Simulation summary

Crystal & Space group & Case & Functional & Remark & Result & expt. \\
\hline
PaN & P63/mmc & - & rev-vdW-DF2 & - & formation energy -1.33 eV per atom & - \\
Mo3Mn3IrPt & Pm & - & DFT (LDA) & - & lattice constant a 5.337 Å; lattice constant b 4.212 Å; lattice constant c 5.355 Å; density 13.28 g/cm³; mean distance to the nearest neighbour 2.525 Å; β of the conventional cell 119.3 ° & - \\
Ru2IrAg & Pmm2 & -0.5% biaxial strain parallel to (001) & DFT-PBEsol & - & longest distance from Ru to its first shell of neighbours 2.923 Å; strain normal to the (001) plane 0.487 % & - \\
hexagonal FeGe & - & magnetic moments reversed on every other (0001) plane & DFT-PBE & - & net magnetic moment 0.00 μB per atom & FeGe (cubic B20, P213): saturation moment per atom 0.5 μB \\
ZrI4 & P-43m & - & DFT (LDA) & without LO-TO splitting & highest zone-center phonon frequency 256 cm⁻¹ & - \\
Cu2HgSiSe4 & I-4 & - & hybrid DFT (HSE06) & - & theoretical smallest direct gap 1.067 eV & - \\
TiIrSi & Pnma & +3.6% uniaxial strain along [010] & DFT-PBEsol & - & density of states within about 0.4 eV of the Fermi level 0.658 states/eV per atom; energy relative to the unstrained cell 13.21 meV/atom; uniaxial stress, positive in tension 8.397 GPa & - \\
Nb6CdIn & Pm-3 & - & DFT-PBE & - & density of states within about 0.2 eV of the Fermi level 1.503 states/eV per atom & - \\